DFT results

| crystal | symmetry | system | method | result | experimental value |
|---|---|---|---|---|---|
| monoclinic Mg6 S1 Se5 | C2/m | Sb_{S} center, 1/4 substitution | r2SCAN | a-axis lattice constant 6.704 Å; b-axis lattice constant 11.53 Å; lattice parameter c 6.705 Å; mean dopant-site bond length (CN = 6) 2.858 Å; volume change per atom 2.046 % | - |
| orthorhombic Cu3 Ga1 La2 | Fmmm | Pd_{Cu} center (site 2 of 2), doped with 8.33% palladium | r2SCAN | a-axis lattice constant 7.934 Å; b-axis lattice constant 8.667 Å; lattice parameter c 15.14 Å; mean dopant-site bond length (CN = 3) 2.584 Å; volume change per atom 0.313 % | - |
| tetragonal tungsten digermanide (WGe2) | I4/mmm | - | r2SCAN | a-axis lattice constant 3.323 Å; lattice parameter c 8.184 Å | a = 3.337, c = 8.276 Å (MoSi2 type, W-rich limit of homogeneity range, quenched from 77 kbar synthesis, X-ray powder diffraction) |
| orthorhombic As1 Ga3 P2 | Pmn2_1 | - | r2SCAN | a-axis lattice constant 3.904 Å; b-axis lattice constant 11.73 Å; lattice parameter c 5.515 Å | - |
| orthorhombic Ga3 P1 Sb2 | Pmm2 | Zn_{Ga} center (site 2 of 4), 1/12 substitution | r2SCAN | a-axis lattice constant 4.162 Å; b-axis lattice constant 12.41 Å; lattice parameter c 5.940 Å; mean dopant-site bond length (CN = 4) 2.518 Å; volume change per atom -0.518 % | - |
| triclinic Cl3 Rb1 | P-1 | - | r2SCAN | a-axis lattice constant 6.174 Å; b-axis lattice constant 6.956 Å; lattice parameter c 8.183 Å; ρ 2.012 g/cm^3; average nearest-neighbor distance 2.552 Å; closest atom–atom distance 2.267 Å | - |
| hexagonal Cu4 Hf3 Si2 | P-62m | - | r2SCAN | a-axis lattice constant 6.261 Å; lattice parameter c 3.962 Å | - |
| BaMnP2S8 | P-3 | - | r2SCAN | a-axis lattice constant 5.882 Å; lattice parameter c 8.664 Å | - |
| pyrite-type palladium dinitride | Pa-3 | Lu_{Pd} center, 1/8 substitution | r2SCAN | a-axis lattice constant 5.036 Å; mean dopant-site bond length (CN = 6) 2.301 Å; volume change per atom 0.474 % | - |
| Sb1 Se2 | - | ultrathin sheet | r2SCAN | a-axis lattice constant 3.863 Å; thickness between the outermost atoms 3.304 Å | - |
| orthorhombic Al5 Ga1 La2 | Amm2 | Cd_{Ga} center, 1/4 substitution | r2SCAN | a-axis lattice constant 4.564 Å; b-axis lattice constant 6.737 Å; lattice parameter c 11.70 Å; mean dopant-site bond length (CN = 6) 2.864 Å; volume change per atom 0.986 % | - |
| D019 Fe3Ge | P6_3/mmc | - | r2SCAN | a-axis lattice constant 5.170 Å; lattice parameter c 4.229 Å | a = 5.169, c = 4.222 Å (diffraction) |
| tetragonal Co3 Fe1 Ga2 | P4/mmm | Zn_{Fe} center, 1/4 substitution | PBEsol | a-axis lattice constant 2.846 Å; lattice parameter c 8.391 Å; mean dopant-site bond length (CN = 8) 2.456 Å; volume change per atom -0.122 % | - |
| orthorhombic Bi1 Hf9 Si5 | Amm2 | middle dopant pair | r2SCAN | a-axis lattice constant 11.12 Å; b-axis lattice constant 10.03 Å; lattice parameter c 10.14 Å; shortest Bi–Bi distance 3.625 Å | - |
| monoclinic Pd3 Pt1 Te8 | C2/m | - | r2SCAN+D3(BJ) | a-axis lattice constant 10.34 Å; b-axis lattice constant 8.088 Å; lattice parameter c 8.676 Å; ρ 8.702 g/cm^3; average nearest-neighbor distance 2.698 Å; interaxial angle β in the conventional cell 126.1 ° | - |
| tetragonal Ca3 Cu1 | P4/mmm | Sr_{Ca} center (12-fold site), 1/24 substitution | r2SCAN | a-axis lattice constant 3.660 Å; lattice parameter c 9.597 Å; mean dopant-site bond length (CN = 12) 3.944 Å; volume change per atom 0.933 % | - |
| Pd5Al2 | C2/c | Pt substituting for Pd (12-fold site), 1 in 20 | PBEsol | a-axis lattice constant 8.219 Å; b-axis lattice constant 12.09 Å; lattice parameter c 5.464 Å; mean dopant-site bond length (CN = 12) 2.700 Å; volume change per atom 0.196 % | - |
| monoclinic Mg1 S3 Zn2 | Cm | In_{Zn} center, 1/10 substitution | r2SCAN | a-axis lattice constant 6.770 Å; b-axis lattice constant 11.66 Å; lattice parameter c 3.935 Å; mean dopant-site bond length (CN = 4) 2.632 Å; volume change per atom 2.551 % | - |
| orthorhombic silver(I) selenate (Ag2SeO4) | Fddd | Li_{Ag} center, 1/8 substitution | r2SCAN | a-axis lattice constant 5.800 Å; b-axis lattice constant 11.00 Å; lattice parameter c 12.62 Å; mean dopant-site bond length (CN = 6) 2.400 Å; volume change per atom -2.490 % | - |
| monoclinic C3 Ga1 N1 Si3 | Pm | Ge_{C} center (site 2 of 3), 1/12 substitution | r2SCAN | a-axis lattice constant 5.163 Å; b-axis lattice constant 3.149 Å; lattice parameter c 5.436 Å; mean dopant-site bond length (CN = 4) 2.200 Å; volume change per atom 5.068 % | - |
| tetragonal Ga1 Pt2 Ti3 | P4/mmm | - | r2SCAN | a-axis lattice constant 2.809 Å; lattice parameter c 11.65 Å | - |
| monoclinic Se4 Ti1 Zr1 | P2/m | Ce_{Ti} center, 1/4 substitution | rVV10 | a-axis lattice constant 6.116 Å; b-axis lattice constant 3.796 Å; lattice parameter c 6.581 Å; mean dopant-site bond length (CN = 6) 2.852 Å; volume change per atom 5.021 % | - |
| tetragonal Au4 In2 Sb1 Sn1 | I4/mmm | Bi_{Sn} center, 1/4 substitution | r2SCAN | a-axis lattice constant 5.688 Å; lattice parameter c 11.44 Å; mean dopant-site bond length (CN = 6) 2.917 Å; volume change per atom 0.642 % | - |
| monoclinic digallium trisulfide | Cc | Na_{Ga} center (site 1 of 2), doped with 4.17% sodium | HSE06 | a-axis lattice constant 11.51 Å; b-axis lattice constant 6.455 Å; lattice parameter c 7.063 Å; mean dopant-site bond length (CN = 4) 2.667 Å; volume change per atom 1.042 % | - |